Computed values

Mn2Ga5 in P4/mbm, -4.5% biaxial strain in the (001) plane, other dimensions held by PBEsol -> N(E) within ~0.4 eV of EF 0.484 states/eV per atom, spin polarisation in the vicinity of the Fermi level -25.19 %, largest local spin magnetic moment μ_spin 1.861 Bohr magnetons, strain energy per atom 64.00 meV atom⁻¹, average in-plane stress (σxx + σyy)/2 (tensile > 0) -17.80 GPa [expt.: unstrained Mn2Ga5 (P4/mbm): ordered moment 1.777 μB (for Mn, neutron diffraction)]
Ba3Cu6SiGe2 in C2/m, +0.75% biaxial strain in the (001) plane by r2SCAN -> N(E) within ~0.4 eV of EF 0.382 states/eV per atom, average in-plane stress (σxx + σyy)/2 (tensile > 0) 1.386 GPa
Ti2Si2O7 in C2/m by MVS -> N(E) within ~0.4 eV of EF 0.367 states/eV per atom, spin polarisation in the vicinity of the Fermi level 94.12 %, largest local spin magnetic moment μ_spin 0.865 Bohr magnetons
TiNbRh6In4 in Cmmm by r2SCAN -> N(E) within ~0.4 eV of EF 0.631 states/eV per atom
CrPd5Te in P4/mmm by MVS -> N(E) within ~0.4 eV of EF 0.719 states/eV per atom, largest local spin magnetic moment μ_spin 3.756 Bohr magnetons
Nb15V in Cmmm by WC -> N(E) within ~0.4 eV of EF 1.437 states/eV per atom
C14 TiCr2 in P6_3/mmc, -3% biaxial strain in the (0001) plane, other dimensions held by HSE06 -> N(E) within ~0.4 eV of EF 0.433 states/eV per atom, strain energy per atom 40.95 meV atom⁻¹, average in-plane stress (σxx + σyy)/2 (tensile > 0) -18.04 GPa
FeSn2 in Fddd, spins alternating (001) planes by HSE06 -> N(E) within ~0.4 eV of EF 0.376 states/eV per atom, largest local spin magnetic moment μ_spin 2.972 Bohr magnetons, total energy with respect to the ferromagnetically initialised solution 82.86 meV per Fe atom [expt.: FeSn2 (I4/mcm): ordered moment 1.7 μB (for Fe, at 5 K)]
TaTi3Co12 in Immm, at 4.5 GPa by PBEsol -> N(E) within ~0.4 eV of EF 1.296 states/eV per atom, spin polarisation in the vicinity of the Fermi level -34.62 %, largest local spin magnetic moment μ_spin 1.171 Bohr magnetons
Ta2MoWCo8 in P-4m2 by LDA -> N(E) within ~0.4 eV of EF 1.605 states/eV per atom
HfCoSi in Pnma, -2.4% biaxial strain in the (001) plane by BLYP -> N(E) within ~0.4 eV of EF 0.683 states/eV per atom
Cu6SnO8 in Fm-3m, at 6 GPa by BLYP -> N(E) within ~0.4 eV of EF 0.433 states/eV per atom
Ba6Re2N6O in R-3 by SOGGA -> N(E) within ~0.4 eV of EF 0.551 states/eV per atom, largest local spin magnetic moment μ_spin 0.000 Bohr magnetons
Zr3Ru4Ge4 in Immm by PBEsol -> N(E) within ~0.4 eV of EF 0.685 states/eV per atom
ordered Ta2.75Nb0.25Cr in Pm-3m, +1% uniaxial strain along [111] by r2SCAN -> N(E) within ~0.4 eV of EF 1.190 states/eV per atom, strain energy per atom 0.473 meV atom⁻¹, uniaxial stress (tension positive) 0.985 GPa
Sr3Ta2O3S4 in P6_3, on the lattice of Ba3Ta2O3S4 by PBEsol -> N(E) within ~0.4 eV of EF 0.285 states/eV per atom
ordered Hf0.25Zr0.75P in P3m1 by PBEsol -> N(E) within ~0.4 eV of EF 0.290 states/eV per atom, energy relative to the P-3m1 ordering -0.830 meV atom⁻¹
L12 FePd3, spins alternating (110) planes by LDA -> N(E) within ~0.4 eV of EF 1.090 states/eV per atom, largest local spin magnetic moment μ_spin 3.230 Bohr magnetons [expt.: FePd3 (Cu3Au (L1_2) type, ordered, Pm-3m): ordered moment 3 μB (for Fe, extrapolated to 0 K, neutron diffraction and magnetization)]
CoNi2Sb8 in P-1 by HSE06 -> N(E) within ~0.4 eV of EF 0.351 states/eV per atom
Zr3Bi2Sb in Cmcm, -1.5% uniaxial strain along [010] by HSE06 -> N(E) within ~0.4 eV of EF 0.462 states/eV per atom, strain energy per atom 3.016 meV atom⁻¹, uniaxial stress (tension positive) -2.813 GPa
Sn5SiGe6 in P3m1, -3% biaxial strain in the (0001) plane by HSE06 -> N(E) within ~0.4 eV of EF 0.036 states/eV per atom
Co2Cu2In2BiSb in P1 by HSE06 -> N(E) within ~0.4 eV of EF 0.372 states/eV per atom
CrWN2 in R3m, spins 120° spiral by PBEsol -> N(E) within ~0.4 eV of EF 0.491 states/eV per atom, largest local spin magnetic moment μ_spin 2.183 Bohr magnetons
Zr5CdPb3 in P63/mcm by HSEsol -> N(E) within ~0.4 eV of EF 0.595 states/eV per atom
NiPd3Au3Al in C222 by PBEsol (remark: doubtful) -> N(E) within ~0.4 eV of EF 0.522 states/eV per atom
Ni2Au3CuSn6 in P-31m, +1% biaxial strain in the (0001) plane by HLE17 (remark: doubtful: the average over energy may be far from the value at the Fermi level itself, and can even change the other way) -> N(E) within ~0.4 eV of EF 0.421 states/eV per atom
Os4O5 in Cmcm by OFR2 -> N(E) within ~0.4 eV of EF 0.599 states/eV per atom
Fe3Ir2PdNi6 in Pmm2, +2.4% biaxial strain in the (001) plane, other dimensions held by r2SCAN -> N(E) within ~0.4 eV of EF 0.701 states/eV per atom, spin polarisation in the vicinity of the Fermi level -31.78 %, largest local spin magnetic moment μ_spin 3.270 Bohr magnetons
ZrCd2 in I41/amd, -2.25% biaxial strain in the (001) plane, other dimensions held by PBEsol -> N(E) within ~0.4 eV of EF 0.839 states/eV per atom, strain energy per atom 14.10 meV atom⁻¹, average in-plane stress (σxx + σyy)/2 (tensile > 0) -5.106 GPa
Fe3PtNi2 in Pmma by TM -> N(E) within ~0.4 eV of EF 0.673 states/eV per atom, spin polarisation in the vicinity of the Fermi level -39.96 %, largest local spin magnetic moment μ_spin 2.803 Bohr magnetons
Cr4Ge2CN in P-3m1, spins alternating (11-20) planes by r2SCAN -> N(E) within ~0.4 eV of EF 0.578 states/eV per atom, largest local spin magnetic moment μ_spin 2.702 Bohr magnetons, ΔE vs. ferromagnetic start -66.30 meV per Cr atom
UTl3 in Pm-3m by r2SCAN+SOC -> N(E) within ~0.4 eV of EF 0.623 states/eV per atom, largest local spin magnetic moment μ_spin 2.553 Bohr magnetons, largest orbital moment magnitude on any atom 1.348 Bohr magnetons [expt.: ordered moment 1.6 μB (AuCu3 type, for U, 4.2 K, neutron diffraction)]